First-principles data

trigonal Zn3Si2GeN6 (No. 157), Ga replacing Si, 1 in 6
functional: PBE
calculated HOMO-LUMO gap: 0.000 eV

rhombohedral gallium aluminum phosphide (Ga3Al2P5) (No. 160), (11-20) facet, 3.9 Å film
functional: PBE
calculated band-gap energy: 2.05 eV

monoclinic Li2CdSiO4 (No. 12), neutral Li-site vacancy, under -2.4% of biaxial strain in the (001) plane (on the ordered crystal's own axes), 24-atom cell, from the pure elements
functional: MACE-MPA-0 (machine-learned potential)
formation enthalpy: 3.22 eV

Mg2Zn5O7 (R3m), Ag substituting for Zn (site 5 of 5), 1 in 15
functional: PET-OMat-S (machine-learned potential)
energy of substitution: 3.61 eV

NiAs-type SnCu (P63/mmc), (10-10) surface, 14.3 Å film
functional: LDA
work function φ: 4.62 eV

Pd2Si (P-62m), (10-10) surface, 22.4 Å film
functional: PBEsol
mean NN distance: 2.434 Å
separation of the film's two opposite outermost atomic planes: 20.83 Å
shortest nearest-neighbor distance: 2.353 Å

AuZnGa intermetallic, (10-10) slab, about 12 Å thick (on the ordered crystal's own axes)
functional: vdW-DF2
calculated band-gap energy: 0.00 eV

YInO3 (R3c)
functional: PBE
calculated band-gap energy: 2.55 eV
expt.: YInO3 (P63cm): band gap 3.8 eV (powder, diffuse reflectance edge)

Zr2Rh (I4/mcm), (101) surface, 4.2 Å film
functional: r2SCAN
mean NN distance: 2.561 Å
separation of the film's two opposite outermost atomic planes: 2.565 Å
shortest nearest-neighbor distance: 2.495 Å

cubic Ag4Li3Zn intermetallic (No. 229)
functional: AM05
V/N: 14.8 Å³ per atom

In2BiTe3 (P-3m1), (10-10) surface, 7.7 Å film
functional: PBEsol
work function φ: 4.18 eV

InScGaAlO6 (R3)
functional: r2SCAN
remark: doubtful: it includes the strain energy of another functional's geometry
heat of formation: -2.70 eV atom⁻¹